Simulation summary

Compound  Space group  System  Functional  Remark  Result  lab value
GeAs  C2/m  -  PBEsol+D3(BJ)  -  density of states within about 0.4 eV of the Fermi level 0.075 states/eV per atom  -
KAuSe (potassium gold selenide)  Cmcm, #63  -  WC  -  theoretical band gap 1.8 eV  -
AuBr3ClKRb  Pm, #6  -  DFT (LDA)  -  energy of formation -1.3 eV/atom  -
MgHg2Zn2Te5 (magnesium mercury zinc telluride)  I-4m2, #119  -  PET-MAD-S 1.6 (machine-learned potential)  -  volume 32 Å³/atom  -
AlSb  P42/mnm  -  DFT (LDA)  without LO-TO splitting  top optical phonon 334 cm-1  AlSb (F-43m): highest zone-centre phonon 319 cm⁻¹ (infrared reststrahlen reflectivity)
Ba3Sc2ZrO9  P-3m1  +3% biaxial strain in the (11-20) plane  DFT-r2SCAN  -  lattice constant a 6.022 Å; lattice constant c 7.483 Å; density 5.353 g/cm³; mean distance to the nearest neighbour 2.267 Å; shortest distance from Sc to its first shell of neighbours 2.105 Å; longest distance from Sc to its first shell of neighbours 2.183 Å  -
A15 triniobium germanide  Pm-3n, #223  +0.75% axial strain in the [110] direction  DFT-r2SCAN  doubtful  energy relative to the unstrained cell -0.739 meV/atom  -
MgLu2HfO6 (magnesium lutetium hafnium oxide)  R-3, #148  -  r2SCAN-L  -  mean electron mass 0.49 m_e  -